Computed values

We ran DFT (LDA) on monoclinic Co2Pt2PdNi (space group C2/m, No. 12) and found that its computed band gap E_g is 0.00 eV.
When monoclinic Pd3Ni5 (space group Pm, No. 6) (under biaxial strain of -2.4% in the (001) plane) is calculated with DFT-PBEsol, the computed band gap E_g is 0.00 eV.
When orthorhombic NaIO2F2 (space group Cmcm, No. 63) (under biaxial strain of -1.2% in the (010) plane) is calculated with DFT-PBEsol, the ε(0) is 8.4.
We ran GFN1-xTB (tight binding) on monoclinic ordered Ga0.75Al0.25As (space group Cm, No. 8) and found that its volume per atom is 23.4 Å3/atom.
We ran MACE-MPA-0 (machine-learned potential) on orthorhombic Pt3Zn3Sn2 (space group Pmm2, No. 25) (under uniaxial strain of -2% in the [100] direction) and found that its E_strain is 0.688 meV atom⁻¹ and its σ (uniaxial, tension positive) is -0.615 GPa.
When a 2D form of ZrMo2O8 is calculated with DFT (r2SCAN), the CBM depth below vacuum is 5.52 eV.
We ran DFT-PBE on hexagonal Mg2ScNi (space group P63cm, No. 185) and found that its enthalpy of formation is -0.18 eV/atom.
When rutile GeO2 (space group P42/mnm) (+2% uniaxial strain along [001]) is calculated with rSCAN, the hole effective mass m_h* harmonically averaged over directions is 1.318 m₀, the E_strain is 5.022 meV atom⁻¹ and the σ (uniaxial, tension positive) is 8.811 GPa.
We ran DFT (r2SCAN) on cubic NbNiSi (space group F-43m, No. 216) and found that its D(E) averaged from about 0.2 eV below to about 0.2 eV above E_F is 0.884 states/eV per atom, its mean carrier speed at the Fermi energy is 3.266 10⁵ m/s, its G_H is 78.74 GPa, its isotropic Young's modulus in the Voigt–Reuss–Hill (VRH) scheme is 207.4 GPa, its elastic constant C11 is 285.7 GPa and its elastic constant C12 is 141.0 GPa.
Measurements on unstrained Ni (Fm-3m) find a volume of 10.94 Å³/atom (293 K, diffraction). When Ni (space group Fm-3m) (+1.6% biaxial strain in the (111) plane) is calculated with EAM (force field), the volume per atom is 11.2 Å3/atom.
When cubic ordered Na2Se0.25S0.75 (space group Pm-3m, No. 221) is calculated with DFT-PBE, the volume per atom is 24.4 Å3/atom.
When tetragonal WSe3 (space group P4/mbm, No. 127) (under biaxial strain of +1.5% in the (001) plane) is calculated with GFN1-xTB (tight binding) (remark: doubtful: it relaxed to a cell whose proportions differ from the given one's by over 8%), the E_strain is 0.747 meV atom⁻¹ and the average in-plane normal stress (+ tensile, − compressive) is 0.248 GPa.
When trigonal Be2SbI (space group P3m1, No. 156) is calculated with LDA (VWN), the computed E_g^dir is 0.189 eV.
We ran rev-vdW-DF2 on a sheet of ZnSiS3 (on the lattice of CdSiS3) (remark: doubtful) and found that its work function φ is 5.46 eV.
When monoclinic Ga6P4SbAs (space group Pm, No. 6) (under biaxial strain of -3.6% in the (001) plane) is calculated with revPBE (remark: doubtful: the gap is so narrow that the bands may be inverted), the hole effective mass m_h* harmonically averaged over directions is 0.202 m₀.
We ran PBE+U on rhombohedral Cs4MnPd3F12 (space group R-3m, No. 166) and found that its maximum site-projected spin moment is 4.530 μB.
When InGaSe2 (space group R3m) is calculated with SevenNet-0+D3(BJ) (machine-learned potential), the elastic constant C44 is 7.90 GPa and the Poisson's ratio ν_H in the Hill approximation is 0.303.
As measured, ZnS (F-43m) has a volume of 19.78 Å³/atom (diffraction). When sphalerite (ZnS) is calculated with PBE+D3, the volume per atom is 19.4 Å3/atom.
When hexagonal Mo2VSnS8 (space group P-6m2, No. 187) is calculated with PBE+D3(BJ), the net magnetic moment μ is 0.06 μB per atom.
Experimentally, unstrained LaAs (Fm-3m) has a volume of 29.09 Å³/atom (diffraction). We ran PBE+D3(BJ) on rock-salt LaAs (space group Fm-3m, No. 225) (under biaxial strain of -1.2% in the (001) plane) and found that its volume per atom is 28.3 Å3/atom.
We ran DFT (LDA) on tetragonal CuGeO2 (space group P4/nmm, No. 129) (under an applied pressure of 7.5 GPa) and found that its computed band gap E_g is 0.00 eV.
When rhombohedral PbSnP2 (space group R3m, No. 160) (biaxially strained by +4.5% in the (0001) plane, cell otherwise fixed) is calculated with PBE+D3(BJ), the average in-plane normal stress (+ tensile, − compressive) is 3.376 GPa.
When trigonal Pb2GeSe3 (space group P-3m1, No. 164) is calculated with DFT-PBEsol, the incompressibility is 57 GPa.
When trigonal Mg2ZnO3 (space group P-3m1, No. 164) is calculated with BLYP, the average electron effective mass is 0.33 m₀.